First-principles data

At the HSE06 level, Mo2AlSb3 (P-4m2) (on the lattice of Nb2AlSb3) shows a theoretical band gap of 0.00 eV. According to r2SCAN+rVV10, W2Se3Te (P3m1) (biaxial ε_∥ = -1.5%, (0001) plane) has a strain normal to the (0001) plane of 0.710 %. According to r2SCAN, Ta2Au (Fmmm) (constrained to the Ta2Pd lattice) has a theoretical band gap of 0.00 eV. According to MS2, H3OI (R3m) has a theoretical band gap of 4.55 eV. According to r2SCAN, Pt2Sn (I4/mmm) has a theoretical band gap of 0.00 eV. Experiment gives unstrained CdTe (F-43m) a volume of 34.01 Å³/atom (diffraction). At the Stillinger-Weber (force field) level, cadmium telluride (CdTe) (+1% axial strain in the [111] direction) shows a volume of 34.1 Å³/atom. According to r2SCAN+SOC, Au3Cu (Pm-3m) has a density of states within about 0.4 eV of the Fermi level of 0.272 states/eV per atom. At the PET-MAD-S 1.6 (machine-learned potential) level, W2V2CN3 (Pm) shows a shear modulus (Hill average) of 109.6 GPa, a Young's modulus (Hill average) of 290.7 GPa, a Poisson's ratio (Hill average) of 0.327, a longitudinal speed of sound in a polycrystal of 6.106 km/s, a transverse speed of sound in a polycrystal of 3.098 km/s and an elastic Debye temperature of 487.8 K. At the LDA level, cubic dicalcium silicide (+3% axial strain in the [001] direction) shows an energy relative to the unstrained cell of 6.418 meV/atom and a uniaxial stress, positive in tension of 2.435 GPa. According to PBEsol, Si2GeSn (Fmm2) (+1% axial strain in the [001] direction) has an energy relative to the unstrained cell of 0.627 meV/atom and a uniaxial stress, positive in tension of 0.858 GPa. According to r2SCAN, Al4GeO8 (C2/m) has a formation energy of -2.96 eV/atom. At the HSE06 level, SrYAu2Zn2 (P-3m1) shows a density of states within about 0.2 eV of the Fermi level of 0.463 states/eV per atom.